Crystal, Symmetry, System, Functional, V/N [Å3/atom], experiment
cobalt monoarsenide (CoAs), "Cmc21, #36", -, vdW-DF2, 15.5, CoAs (Cmcm): volume 13.43 Å³/atom (diffraction)
HfVTi2O8, Cmm2, +1% biaxial strain in the (100) plane, GGA-PBEsol, 10.9, -
ScZnInO4, "R3m, #160", -, rev-vdW-DF2, 13.0, -
HfSi5N8, "Pm, #6", -, DFT-LDA, 11.2, -
YCu, "Pm-3m, #221", -, GGA-PBEsol, 20.1, -
B5P2As2Sb, "Imm2, #44", -, r²SCAN, 13.7, -
Cd4ZnTe5, "Imm2, #44", -, GGA-PBE, 34.8, -
Al4PAs3, "Pmm2, #25", +2% biaxial strain in the (001) plane, GFN1-xTB (tight binding), 21.9, -
Cs2Sn2Cl3Br3, "P4mm, #99", -, SevenNet-l3i5 (machine-learned potential), 38.3, -
Zr2TaNbN4, P-6m2, -0.75% biaxial strain in the (11-20) plane, GGA-PBEsol, 10.9, -
rock salt columbium carbide, "Fm-3m, #225", -, r²SCAN, 11.3, volume 11.16 Å³/atom (diffraction)
ZnHfF6, "Fm-3m, #225", -, GGA-PBE, 16.8, -
FeLa2BiO6, "R-3, #148", -, r²SCAN, 14.5, -
Si2CGe, "P3m1, #156", -1% biaxial strain in the (10-10) plane, PET-OMAD-S (machine-learned potential), 14.8, -
VMoN2, "Pmm2, #25", -, GGA-PBEsol, 9.2, -
Zr2NbV2Re, "C2/m, #12", +1.5% biaxial strain in the (010) plane, GGA-PBEsol, 17.3, -
InGa2AlS6, "R3, #146", -, MACE-MPA-0 (machine-learned potential), 19.4, -
cadmium pyroantimonate (Cd2Sb2O7), "Fd-3m, #227", -, GGA-PBE, 13.0, -
GaAl2N3, "P3m1, #156", +3% uniaxial strain along [0001], GGA-PBE, 11.4, -
NiCuAl2, "P4/mmm, #123", -3% biaxial strain in the (110) plane, GGA-PBE, 12.2, -
BaZrSi3O9, P-6c2, -, MACE-MPA-0 (machine-learned potential), 14.9, -
KNaMgF4, "I4mm, #107", -3.6% biaxial strain in the (001) plane, SevenNet-l3i5 (machine-learned potential), 13.7, -
CoNiB, Fmmm, -2.4% biaxial strain in the (100) plane, SevenNet-0 (machine-learned potential), 8.6, -
t-zirconium(IV) oxide, -, -, GGA-PBE, 11.6, volume 11.16 Å³/atom (diffraction)